DFT results

Formula; Space group; System; Method; Remark; Result; experiment
monoclinic strontium calcium hafnium oxide Sr2CaHf3O9; Pm, No. 6; -; DFT (LDA); doubtful: it includes the strain energy of another functional's geometry; ΔHf -3.95 eV atom⁻¹; -
rhombohedral ZnAs2Te; R3m, No. 160; -; BEEF-vdW; doubtful: the gap is so narrow that the bands may be inverted; directional harmonic mean hole mass ⟨1/mh*⟩⁻¹ 0.252 m0; -
monoclinic Cd4Mg2SeTe5; Cm, No. 8; -; revPBE0; -; theoretical Eg 2.56 eV; -
Co3RuNi4Si4; Cc; -; DFT-r2SCAN; -; "calculated density 7.938 g/cm3; average nearest-neighbour interatomic distance 2.286 angstrom; unit-cell parameter a 7.346 angstrom; unit-cell edge length b 10.20 angstrom; c lattice constant 7.885 angstrom; lattice angle β of the conventional cell 117.7 °"; -
hexagonal iron monogermanide; -; -; TM; -; theoretical Eg 0.00 eV; band gap 0 eV (hexagonal kagome (CoSn type), metallic, no gap)
orthorhombic barium aluminum oxide Ba7Al3O2; Cmmm, No. 65; -; SevenNet-l3i5 (machine-learned potential); -; volume 33.5 Å^3/atom; -
cubic strontium uranium cadmium oxide Sr2UCdO6; Fm-3m, No. 225; -; PBEsol+U; without LO-TO splitting; ω_max(Γ) 795 cm-1; -
Ba2HfNbO6; Fm-3m; +3% biaxial strain in the (111) plane; PET-OMAD-S (machine-learned potential); -; volume 14.4 Å^3/atom; -